Simulation summary

Compound  Symmetry  Case  Method  Remark  Result  lab value
tetragonal La2MnPt9  P4/mmm, No. 123  neutral Pt monovacancy (V_{Pt}) (site 3 of 4), 24-atom cell, from the pure elements  WC  doubtful: it includes the strain energy of another functional's geometry  E_f 1.33 eV  -
orthorhombic SrLaCo  Cmcm, No. 63  -  DFT-PBEsol  -  average volume per atom 30.6 A^3/atom  -
tetragonal Zr2RuPd  P4/mmm, No. 123  -  DFT-PBEsol  -  calculated E_gap 0.00 eV  -
Heusler TmPd2Sn  -  -  DFT-PBEsol  -  average volume per atom 18.5 A^3/atom  volume = 19.14 Å³/atom (diffraction)
orthorhombic RuIrCo4  Amm2, No. 38  -  DFT (r2SCAN)  doubtful: it includes the strain energy of another functional's geometry  formation energy 0.09 eV per atom  -
SrNiGe3  I4mm  Fe substituting for Ni, 1 in 5  SevenNet-0 (machine-learned potential)  -  ΔE_sub 0.64 eV  -
trigonal Ba4SrTa4O15  P-3m1, No. 164  -  DFT (r2SCAN)  -  hole effective mass (harmonic mean over directions) 1.511 mₑ  -
rhombohedral BaHfAs2  R-3m, No. 166  (11-20)-oriented surface, 10.0 Å film  mBEEF  -  work function 3.40 eV  -